DFT results

Compound, Space group, Case, Theory, Remark, Cell volume per atom [A^3/atom], expt.
W5Ge3, P63/mcm, -0.5% biaxial strain in the (10-10) plane, SevenNet-0 (machine-learned potential), -, 16, -
ZnRuP2, R3m, +0.8% biaxial strain in the (0001) plane, PET-OMat-S (machine-learned potential), -, 19, -
FeTi2O3Se, Cm, -, DFT-PBEsol, -, 12, -
ordered Mg0.2Cd0.2Hg0.6Se, Imm2, -, DFT (LDA), -, 28, -
WSeTe, P-6m2, -, PBE+D3(BJ), -, 22, -
Fe2MnNi, P3m1, -, DFT-PBE, -, 11, -
ordered Mg0.5Zn0.5Se, P3m1, -, PBEsol+D3(BJ), -, 24, -
Bi2ZrWO8, C2, -, DFT-PBEsol, -, 13, -
SrCaPb2O6, Imm2, -, SevenNet-l3i5 (machine-learned potential), -, 15, -
Mg3Au, P63/mmc, -, PET-MAD-S 1.6 (machine-learned potential), -, 20, volume = 19.72 Å³/atom (diffraction)
VIrSi2, Pmc21, -, DFT (LDA), -, 13, -
ordered Cd0.2Hg0.8S, I-4m2, -, PET-OMat-S (machine-learned potential), -, 27, -
PbSnBi2, R3m, -, MACE-MPA-0 (machine-learned potential), doubtful: it relaxed to a cell whose proportions differ from the given one's by over 8%, 35, -
ordered Cd0.5Hg0.5Te, P3m1, P3m1 order with 38% unlike pairs, PET-MAD-S 1.6 (machine-learned potential), -, 35, -
LiF, I4/mmm, -, r2SCAN+rVV10, -, 10, LiF (Fm-3m): volume = 8.17 Å³/atom (diffraction)
LaMn2Li3, P6/mmm, +1.2% uniaxial strain along [1-100], PET-OMat-S (machine-learned potential), -, 20, -